Calculated properties

Crystal & Symmetry & System & Functional & Remark & Computed smallest direct gap [eV] & experiment \\
\hline
Ba$_{2}$SiN$_{2}$Cl$_{2}$ & C2/m, #12 & - & DFT-HSE06 & - & 4.188 & - \\
CdHgS2 & P3m1 & +2% uniaxial strain along [0001], other dimensions held & DFT-PBEsol & doubtful: the gap is so narrow that the bands may be crossed or inverted & 0.117 & - \\
Ga2AlN3 & P3m1 & -1% biaxial strain in the (0001) plane & HSE06@PBE & - & 3.742 & Ga2AlN3 (alloy, P63mc): band gap 4.09 eV (film, photoluminescence peak) \\
ordered ZnTe$_{0.5}$Se$_{0.5}$ & P$\bar{4}$m2, #115 & -0.5% biaxial strain in the (100) plane & PBEsol+SOC & - & 0.528 & unstrained ZnTe0.5Se0.5 (alloy, F-43m): band gap 2.3 eV \\
BiSb3SeTe5 & R3m & +3% uniaxial strain along [1-100], other dimensions held & PBE+D3 & doubtful: the gap is so narrow that the bands may be crossed or inverted & 0.102 & - \\
wurtzite AlSb & P63mc & +1% biaxial strain in the (11-20) plane & GW (G₀W₀@PBE) & - & 1.609 & unstrained AlSb (zincblende, F-43m): smallest direct gap 2.3 eV (295 K, critical point E0, electroreflectance) \\
Zn$_{7}$S$_{4}$Se$_{3}$ & R3m, #160 & R3m order with 29% unlike pairs & DFT-PBEsol & - & 1.375 & - \\
MgGe$_{2}$TeO$_{6}$ & Fm$\bar{3}$m, #225 & - & DFT-HSE06 & - & 3.430 & - \\
GeZrO$_{3}$ & I4/m, #87 & at 0.5 GPa & rev-vdW-DF2 & - & 1.883 & - \\
TiSiO$_{4}$ & P$\bar{6}$m2, #187 & +0.5% uniaxial strain along [11-20] & B3LYP & - & 5.716 & - \\
In$_{3}$GaTeSe$_{3}$ & P3m1, #156 & +2.4% biaxial strain in the (0001) plane, other dimensions held & DFT-HSE06 & doubtful: the step to a band edge, which was taken from another method's bands, may not hold here & 0.363 & - \\
ScTaO$_{4}$ & Pc, #7 & at 6 GPa & vdW-DF-C09 & - & 3.485 & - \\
Sn3S2Se & C2/m & -2% uniaxial strain along [001] & rev-vdW-DF2 & doubtful: the gap is so narrow that the bands may be crossed or inverted & 0.136 & - \\
Pb$_{2}$HfSnO$_{6}$ & P4/mmm, #123 & on the lattice of Pb2TiSnO6 & DFT-PBEsol & - & 2.490 & - \\
CdZnIn$_{4}$O$_{8}$ & F$\bar{4}$3m, #216 & - & DFT-PBEsol & - & 1.102 & - \\
B$_{2}$AlP$_{2}$As & P3m1, #156 & +2.4% uniaxial strain along [0001] & PBE0 & - & 3.100 & - \\